{"formula": "InAl3N4", "sg": "Cmmm", "case": "Cd substituting for In, 1 in 4", "xc": "DFT (r2SCAN)", "lattice constant a [angstrom]": 5.977, "unit cell dimension b [angstrom]": 8.481, "lattice constant c [angstrom]": 2.978, "average nearest-neighbor distance at the 6-coordinate dopant site [angstrom]": 2.252, "relative variation of the volume per atom [%]": 0.298}
{"formula": "CdO", "sg": "Fm-3m", "xc": "DFT (PBEsol)", "lattice constant a [angstrom]": 4.690, "experiment": "a = 4.695 Å (298 K)"}
{"formula": "Rb2MgMnF6", "sg": "Fm-3m", "xc": "DFT (r2SCAN)", "lattice constant a [angstrom]": 8.283}
{"formula": "Pb2SnSe2Te", "sg": "P-3m1", "case": "Cl-for-Te substitution, 1 in 4", "xc": "DFT (r2SCAN)", "lattice constant a [angstrom]": 4.393, "lattice constant c [angstrom]": 10.85, "average nearest-neighbor distance at the 6-coordinate dopant site [angstrom]": 3.236, "relative variation of the volume per atom [%]": -0.782}
{"formula": "WMoS4", "sg": "Cm", "case": "As-for-S substitution (site 1 of 4), 1 in 24", "xc": "r²SCAN+D3(BJ)", "lattice constant a [angstrom]": 12.32, "unit cell dimension b [angstrom]": 3.186, "lattice constant c [angstrom]": 5.516, "average nearest-neighbor distance at the 3-coordinate dopant site [angstrom]": 2.534, "relative variation of the volume per atom [%]": -0.433}
{"formula": "PtCuPS2", "sg": "Cmc21", "case": "Au substituting for Pt, 1 in 6", "xc": "DFT (r2SCAN)", "lattice constant a [angstrom]": 3.714, "unit cell dimension b [angstrom]": 15.73, "lattice constant c [angstrom]": 5.766, "average nearest-neighbor distance at the 6-coordinate dopant site [angstrom]": 2.499, "relative variation of the volume per atom [%]": 1.504}
{"formula": "Hf3PTe3", "sg": "P21/m", "xc": "DFT (r2SCAN)", "lattice constant a [angstrom]": 8.019, "unit cell dimension b [angstrom]": 3.914, "lattice constant c [angstrom]": 11.13}
{"formula": "Cd2Zn6S5Te3", "sg": "P3m1", "case": "Al-for-Zn substitution (site 5 of 6), 1 in 18", "xc": "DFT (r2SCAN)", "lattice constant a [angstrom]": 4.080, "lattice constant c [angstrom]": 27.14, "average nearest-neighbor distance at the 4-coordinate dopant site [angstrom]": 2.509, "relative variation of the volume per atom [%]": 0.892}
{"formula": "ZnGa2Se4", "sg": "P-42m", "xc": "hybrid DFT (HSE06)", "lattice constant a [angstrom]": 5.474, "lattice constant c [angstrom]": 5.668}
{"formula": "Mg2PdAu4Zn", "sg": "P4/mmm", "xc": "DFT (r2SCAN)", "lattice constant a [angstrom]": 4.215, "lattice constant c [angstrom]": 7.428}
{"formula": "AlVO4", "sg": "F-43m", "case": "Ti-for-vanadium substitution, 25% Ti", "xc": "DFT (r2SCAN)", "lattice constant a [angstrom]": 8.009, "average nearest-neighbor distance at the 4-coordinate dopant site [angstrom]": 1.793, "relative variation of the volume per atom [%]": 2.259}
{"formula": "PuOsB4", "sg": "Cmmm", "xc": "DFT (PBEsol)", "remark": "not the ground state", "lattice constant a [angstrom]": 7.326, "unit cell dimension b [angstrom]": 9.385, "lattice constant c [angstrom]": 3.490, "D_calc [g cm⁻³]": 13.22, "nearest-neighbor distance averaged over all atoms [angstrom]": 1.981, "minimum atomic pair distance r_min [angstrom]": 1.741}
{"formula": "LaAg3Al2", "sg": "P6/mmm", "xc": "DFT (r2SCAN)", "lattice constant a [angstrom]": 5.742, "lattice constant c [angstrom]": 4.252, "experiment": "a = 5.565, c = 4.521 Å (diffraction)"}
{"formula": "eta-Ti4Ni2O", "xc": "DFT (PBEsol)", "lattice constant a [angstrom]": 11.18, "experiment": "a = 11.3 Å (E9_3)"}
{"formula": "InAl3P4", "sg": "P-4m2", "xc": "DFT (r2SCAN)", "lattice constant a [angstrom]": 3.945, "lattice constant c [angstrom]": 11.17}
{"formula": "Zr3ZnIn2", "sg": "P4/mmm", "case": "Ag-for-In substitution, 1 in 18", "xc": "DFT (r2SCAN)", "lattice constant a [angstrom]": 3.112, "lattice constant c [angstrom]": 12.79, "average nearest-neighbor distance at the 12-coordinate dopant site [angstrom]": 3.114, "relative variation of the volume per atom [%]": -0.374}